Simulation summary

Crystal	Space group	Case	lab value	Method	Result
cubic cobalt metal (Co)	No. 225	(111)-layered antiferromagnetic order	Co (cubic close-packed (fcc), nanocrystalline, Fm-3m): ordered moment 1.8 μB (film, 21.6 nm, for Co, 300 K, SQUID magnetometry)	DFT-PBE	density of states within about 0.4 eV of the Fermi energy 2.130 states/eV per atom; largest local magnetic moment (spin contribution) 0.000 Bohr magnetons
rhombohedral Al₄HfZrC₅	No. 160	(0001) plane strained biaxially by -0.75%	-	DFT-r2SCAN	lattice strain Δd/d_0 of the (0001) planes 0.303 %
hexagonal LiVNBr	No. 187	-	-	PBE+D3(BJ)	density of states within about 0.2 eV of the Fermi energy 0.420 states/eV per atom; spin polarisation of the electronic states near the Fermi level -3.86 %; largest local magnetic moment (spin contribution) 0.804 Bohr magnetons
orthorhombic LiCuZrS₃	No. 63	-	-	DFT-PBE	mass per unit volume 3.892 g/cm3; average nearest-neighbor distance 2.411 Å; cell parameter a 3.652 Å; lattice parameter b 12.34 Å; c 9.768 Å; ⟨d⟩ from the Li site to its 13 NNs 3.162 Å
tetragonal GaBSb₂	No. 115	under 4 GPa pressure	-	DFT-PBE	cell parameter a 3.946 Å; c 5.776 Å; mass per unit volume 5.982 g/cm3; average nearest-neighbor distance 2.391 Å
Si3C5	P-43m	-	-	GFN1-xTB (tight binding)	wavenumber of the lowest-lying optical phonon at the Brillouin zone centre (negative if imaginary) 356.2 cm⁻¹
monoclinic InCu₇O₄	No. 10	uniaxially strained by -3% along [001]	-	DFT-PBE	electron effective mass m* 0.22 m0
tetragonal lithium metagallate (LiGaO₂)	No. 123	uniaxially strained by -1.6% along [001]	unstrained LiGaO2 (Pna21): volume 10.75 Å³/atom (diffraction)	LAK	average volume per atom 8 Å^3/atom